Calculated properties

| Crystal | Space group | System | Theory | Remark | Average volume per atom [Å^3/atom] | experiment |
|---|---|---|---|---|---|---|
| wurtzite GaSb | P63mc | +2.4% biaxial strain in the (0001) plane | PET-MAD-S 1.6+D3(BJ) (machine-learned potential) | - | 29.5 | - |
| bcc Ta | - | - | EAM (force field) | - | 18.0 | volume = 18.06 Å³/atom (diffraction) |
| WMo2ReS8 | No. 8 | -3% axial strain in the [010] direction | PBE+D3(BJ) | - | 16.9 | - |
| breithauptite (NiSb) | - | - | rSCAN | - | 17.1 | volume = 17.22 Å³/atom (diffraction) |
| Ru2Nb3N5 | No. 166 | pressurized to 3 GPa | GGA-PBE | - | 10.3 | - |
| α-ZrSi | Pnma | - | PET-MAD-S 1.6 (machine-learned potential) | - | 17.7 | volume = 17.41 Å³/atom (diffraction) |
| Zr2HfTiO8 | No. 1 | (100) biaxial strain, ε = +0.5% | DFT-LDA | - | 10.9 | - |
| AlB3P4 | P-43m | +4.5% uniaxial strain along [111] | DFT-LDA | - | 13.8 | - |
| NaLaSn2O6 | No. 123 | pressurized to 9 GPa | GGA-PBE | doubtful | 12.8 | - |
| MgSeO4 | No. 63 | - | PBEsol+D3(BJ) | - | 11.9 | - |
| monoclinic HfO2 | P21/c | -1.5% biaxial strain in the (001) plane | GGA-PBEsol | - | 11.2 | unstrained HfO2 (P21/c): volume = 11.53 Å³/atom (diffraction) |
| Hg2SeS | No. 115 | (100) biaxial strain, ε = -3.6% | SevenNet-l3i5 (machine-learned potential) | - | 27.9 | - |
| BaSrHfTiO6 | No. 47 | -3% axial strain in the [001] direction | AM05+U | - | 13.1 | - |
| TaIrS4 | Pmn21 | +1.6% biaxial strain in the (001) plane | PBE+D3(BJ) | - | 19.0 | - |
| Li6O2ClBr | P4/mmm | - | DFT-LDA | - | 11.5 | - |
| In4Te2SeS | No. 156 | (0001) biaxial strain, ε = -3% | PET-OMat-S+D3(BJ) (machine-learned potential) | - | 30.3 | - |